{"compound": "Ag1 Ru1 Ti1 W1", "space_group": "P4mm, tetragonal", "method": "MACE-MPA-0 (machine-learned potential)", "remark": "doubtful: it relaxed to a cell whose proportions differ from the given one's by over 8%", "bulk modulus [GPa]": 183}
{"compound": "rock-salt magnesium sulfide", "system": "+4.5% shear strain between [110] and [001]", "method": "PBEsol", "bulk modulus [GPa]": 79, "experimental value": "MgS (Fm-3m): bulk modulus = 78.9 GPa (powder, high-pressure equation of state)"}
{"compound": "Al2 C2 Mo3 Ti1", "space_group": "P3m1, trigonal", "method": "PBEsol", "bulk modulus [GPa]": 192}
{"compound": "CaCl2", "space_group": "Fm-3m", "method": "LDA", "bulk modulus [GPa]": 50}
{"compound": "zinc-blende beryllium sulfide", "method": "AM05", "bulk modulus [GPa]": 94, "experimental value": "bulk modulus = 105 GPa"}
{"compound": "B1 rubidium chloride", "system": "at 0.5 GPa", "method": "PBEsol", "bulk modulus [GPa]": 19, "experimental value": "RbCl (Fm-3m) at ambient pressure: bulk modulus = 15.6 GPa (ultrasonic)"}
{"compound": "InTe (indium monotelluride)", "space_group": "Fm-3m, cubic", "system": "at 6 GPa", "method": "PBEsol", "bulk modulus [GPa]": 77, "experimental value": "InTe (6-coordinate, Fm-3m) at ambient pressure: bulk modulus = 69.7 GPa"}
{"compound": "TiSi (titanium monosilicide)", "space_group": "Fm-3m, cubic", "method": "PET-OMAD-S (machine-learned potential)", "bulk modulus [GPa]": 114}